First-principles data

crystal; space group; system; method; result; experiment
TiTaRu2; P4/mmm; -; MACE-MPA-0 (machine-learned potential); "G_Hill 58.77 GPa; aggregate Young's modulus Y (VRH) 162.2 GPa; elastic stiffness constant C11 324.5 GPa; elastic stiffness constant C12 159.5 GPa; elastic stiffness constant C13 203.1 GPa; elastic stiffness constant C33 249.2 GPa"; -
LiNaTa2O6; P4/mmm; -; SevenNet-l3i5+D3(BJ) (machine-learned potential); "G_Hill 101.9 GPa; aggregate Young's modulus Y (VRH) 261.5 GPa; elastic stiffness constant C11 455.6 GPa; elastic stiffness constant C12 73.76 GPa; elastic stiffness constant C13 72.57 GPa; elastic stiffness constant C33 459.5 GPa"; -
VNi4Si10; R-3m; -; SevenNet-0 (machine-learned potential); "G_Hill 24.17 GPa; aggregate Young's modulus Y (VRH) 68.57 GPa; elastic stiffness constant C11 171.6 GPa; elastic stiffness constant C12 119.8 GPa; elastic stiffness constant C13 121.8 GPa; elastic stiffness constant C33 195.3 GPa"; -
RuNiGeSi; Pm; -; MACE-MPA-0 (machine-learned potential); "G_Hill 82.10 GPa; aggregate Young's modulus Y (VRH) 210.4 GPa"; -
TiNbCo6; P4/mmm; -; PET-OMat-S (machine-learned potential); "G_Hill 102.7 GPa; aggregate Young's modulus Y (VRH) 263.0 GPa; elastic stiffness constant C11 277.3 GPa; elastic stiffness constant C12 160.4 GPa; elastic stiffness constant C13 160.5 GPa; elastic stiffness constant C33 275.3 GPa"; -
TiTaGeSi3; C222; -; PET-OMat-S (machine-learned potential); "G_Hill 108.3 GPa; aggregate Young's modulus Y (VRH) 263.2 GPa"; -
Si; Ia-3; -; SCC-DFTB (tight binding); "G_Hill 59.26 GPa; aggregate Young's modulus Y (VRH) 148.6 GPa; energy difference ΔE relative to the diamond-type (A4) structure 202.6 meV atom⁻¹; ν_VRH 0.254; estimated Vickers hardness (empirical correlation) 8.948 GPa; longitudinal wave speed c_L in a polycrystal 8.446 km/s"; "Si (Fd-3m): shear modulus 66.7 GPa (298 K, Voigt-Reuss-Hill average), Young's modulus 162 GPa; Si (cubic, Fd-3m): Knoop hardness 11.28 GPa (298 K), longitudinal speed of sound 9 km/s; Si (diamond cubic, Fd-3m): Poisson's ratio 0.28 (300 K, (100) orientation)"
Mg2CdSbCl3; P4/mmm; on the lattice of Mg2CdAsCl3; PET-OMAD-S (machine-learned potential); "G_Hill 32.99 GPa; aggregate Young's modulus Y (VRH) 86.19 GPa; elastic stiffness constant C11 138.8 GPa; elastic stiffness constant C12 26.12 GPa; elastic stiffness constant C13 43.57 GPa; elastic stiffness constant C33 171.4 GPa"; -
Al3PAs2; P3m1; -; GFN1-xTB (tight binding); "G_Hill 31.05 GPa; aggregate Young's modulus Y (VRH) 80.90 GPa; elastic stiffness constant C11 117.8 GPa; elastic stiffness constant C12 47.86 GPa; elastic stiffness constant C13 39.34 GPa; elastic stiffness constant C33 125.9 GPa"; -
GaAlAsSb; Pmm2; -; r²SCAN+D3(BJ); "G_Hill 39.15 GPa; aggregate Young's modulus Y (VRH) 98.07 GPa; ν_VRH 0.252; estimated Vickers hardness (empirical correlation) 5.912 GPa; longitudinal wave speed c_L in a polycrystal 4.977 km/s"; -
L12 NiPt3; -; -; MACE-MPA-0 (machine-learned potential); "G_Hill 75.51 GPa; aggregate Young's modulus Y (VRH) 205.0 GPa; elastic stiffness constant C11 311.6 GPa; elastic stiffness constant C12 204.6 GPa; elastic stiffness constant C44 95.11 GPa; ν_VRH 0.358"; -
Fe2Co3Ni3; P-4m2; -; MEAM (force field); "G_Hill 84.18 GPa; aggregate Young's modulus Y (VRH) 221.5 GPa; elastic stiffness constant C11 280.3 GPa; elastic stiffness constant C12 163.9 GPa; elastic stiffness constant C13 159.0 GPa; elastic stiffness constant C33 279.1 GPa"; -
W2S3Se; P3m1; -; PBE+D3(BJ); "G_Hill 48.71 GPa; aggregate Young's modulus Y (VRH) 116.6 GPa; elastic stiffness constant C11 240.3 GPa; elastic stiffness constant C12 48.43 GPa; elastic stiffness constant C13 11.47 GPa"; -
half-Heusler YPtBi; -; -; LDA; "G_Hill 47.98 GPa; aggregate Young's modulus Y (VRH) 125.2 GPa; elastic stiffness constant C11 170.1 GPa; elastic stiffness constant C12 75.00 GPa; elastic stiffness constant C44 48.26 GPa; ν_VRH 0.304"; -
Pd4In; P-6m2; -; PET-OMat-S (machine-learned potential); "G_Hill 29.75 GPa; aggregate Young's modulus Y (VRH) 82.80 GPa; elastic stiffness constant C11 144.4 GPa; elastic stiffness constant C12 106.6 GPa; elastic stiffness constant C13 110.7 GPa; elastic stiffness constant C33 229.1 GPa"; -
GeSSe; P3m1; -; PBE+D3; "G_Hill 21.56 GPa; aggregate Young's modulus Y (VRH) 53.88 GPa; elastic stiffness constant C11 131.0 GPa; elastic stiffness constant C12 36.24 GPa; elastic stiffness constant C13 12.84 GPa; elastic stiffness constant C33 28.48 GPa"; -
zincblende GaP; -; -; vdW-DF-cx; "G_Hill 52.17 GPa; aggregate Young's modulus Y (VRH) 129.4 GPa; elastic stiffness constant C11 131.7 GPa; elastic stiffness constant C12 58.76 GPa; elastic stiffness constant C44 66.34 GPa"; shear modulus 58 GPa (zincblende, isotropic polycrystal average), Young's modulus 140 GPa, C11 141.2 GPa (single crystal, 300 K), C12 63 GPa (293 K), C44 70.47 GPa (single crystal, 300 K)
TaNbO4; P21/c; -; MACE-MPA-0 (machine-learned potential); "G_Hill 73.91 GPa; aggregate Young's modulus Y (VRH) 200.4 GPa; ν_VRH 0.356; longitudinal wave speed c_L in a polycrystal 6.547 km/s; polycrystalline transverse sound velocity 3.098 km/s; Debye temperature Θ_D from the average sound velocity 451.5 K"; -
wurtzite HgTe; -; -; PET-OMAD-S (machine-learned potential); "G_Hill 9.97 GPa; aggregate Young's modulus Y (VRH) 27.48 GPa; elastic stiffness constant C11 51.28 GPa; elastic stiffness constant C12 35.64 GPa; elastic stiffness constant C13 25.30 GPa; elastic stiffness constant C33 64.72 GPa"; HgTe (F-43m): shear modulus 14.7 GPa, Young's modulus 39.4 GPa (290 K, Hill average from single-crystal stiffnesses)
In5Sb4As; Imm2; -; PET-MAD-S 1.6 (machine-learned potential); "G_Hill 21.19 GPa; aggregate Young's modulus Y (VRH) 54.99 GPa"; -
ScSi3; Pm-3m; -; optB86b-vdW; "G_Hill 43.22 GPa; aggregate Young's modulus Y (VRH) 112.6 GPa; elastic stiffness constant C11 132.2 GPa; elastic stiffness constant C12 76.32 GPa; elastic stiffness constant C44 57.87 GPa; ν_VRH 0.302"; -
InGa3Al2P6; P3m1; -; GFN1-xTB (tight binding); "G_Hill 33.86 GPa; aggregate Young's modulus Y (VRH) 87.63 GPa; elastic stiffness constant C11 119.8 GPa; elastic stiffness constant C12 51.80 GPa; elastic stiffness constant C13 39.53 GPa; elastic stiffness constant C33 136.8 GPa"; -
WMo2N3; P-3m1; -; PET-MAD-S 1.6 (machine-learned potential); "G_Hill 176.5 GPa; aggregate Young's modulus Y (VRH) 444.7 GPa; elastic stiffness constant C11 475.0 GPa; elastic stiffness constant C12 205.7 GPa; elastic stiffness constant C13 211.0 GPa; elastic stiffness constant C33 580.4 GPa"; -
Tl2PbSe3; C2/m; -; PET-OMAD-S (machine-learned potential); "G_Hill 10.30 GPa; aggregate Young's modulus Y (VRH) 28.75 GPa"; -
ZnGeAs2; P-4m2; -; GGA-PBE; "G_Hill 33.37 GPa; aggregate Young's modulus Y (VRH) 84.32 GPa; ΔE relative to I-42d 25.63 meV atom⁻¹; ν_VRH 0.263; longitudinal wave speed c_L in a polycrystal 4.524 km/s; polycrystalline transverse sound velocity 2.565 km/s"; ZnGeAs2 (I-42d): transverse speed of sound 2.73 km/s
PbFe2ZrO6; R3; -; PET-OMat-S (machine-learned potential); "G_Hill 53.19 GPa; aggregate Young's modulus Y (VRH) 140.6 GPa; elastic stiffness constant C11 245.8 GPa; elastic stiffness constant C12 122.6 GPa; elastic stiffness constant C13 74.43 GPa; elastic stiffness constant C33 177.4 GPa"; -
In4TeSeS2; P3m1; -; PET-MAD-S 1.6+D3(BJ) (machine-learned potential); "G_Hill 15.08 GPa; aggregate Young's modulus Y (VRH) 38.54 GPa; elastic stiffness constant C11 67.59 GPa; elastic stiffness constant C12 23.77 GPa; elastic stiffness constant C13 13.26 GPa; elastic stiffness constant C33 38.57 GPa"; -
NaCl-type KBr; -; -; SevenNet-0+D3(BJ) (machine-learned potential); "G_Hill 9.76 GPa; aggregate Young's modulus Y (VRH) 24.32 GPa; elastic stiffness constant C11 40.87 GPa; elastic stiffness constant C12 3.49 GPa; elastic stiffness constant C44 6.12 GPa; ν_VRH 0.246"; shear modulus 7.2 GPa (rocksalt), Young's modulus 26.9 GPa (cubic, single crystal), C11 34.5 GPa (NaCl type, single crystal, 298 K), C12 5.8 GPa (cubic, single crystal, 298 K), C44 5.2 GPa (NaCl structure, single crystal, 77 K, adiabatic), Poisson's ratio 0.272 (rock salt, 293 K, Hill average of single-crystal constants, resonance)
Zn6S3SeTe2; P3m1; -; PET-OMAD-S (machine-learned potential); "G_Hill 27.22 GPa; aggregate Young's modulus Y (VRH) 71.13 GPa; elastic stiffness constant C11 99.73 GPa; elastic stiffness constant C12 45.32 GPa; elastic stiffness constant C13 34.31 GPa; elastic stiffness constant C33 125.1 GPa"; -
Ca2F3Cl; R3m; -; SevenNet-0 (machine-learned potential); "G_Hill 22.72 GPa; aggregate Young's modulus Y (VRH) 58.99 GPa; elastic stiffness constant C11 89.09 GPa; elastic stiffness constant C12 34.73 GPa; elastic stiffness constant C13 32.67 GPa; elastic stiffness constant C33 65.69 GPa"; -
zinc-blende BP; F-43m; -; GFN1-xTB (tight binding); "G_Hill 135.0 GPa; aggregate Young's modulus Y (VRH) 317.3 GPa; elastic stiffness constant C11 304.5 GPa; elastic stiffness constant C12 92.01 GPa; elastic stiffness constant C44 158.4 GPa"; shear modulus 136 GPa, Young's modulus 324 GPa, C11 315 GPa (293 K), C12 100 GPa (293 K), C44 160 GPa (zincblende, 298 K, Brillouin scattering)
beta-InSe; P63/mmc; at 2 GPa; PBE+D3(BJ); "G_Hill 18.15 GPa; aggregate Young's modulus Y (VRH) 47.31 GPa; elastic stiffness constant C11 71.73 GPa; elastic stiffness constant C12 29.16 GPa; elastic stiffness constant C13 22.79 GPa"; -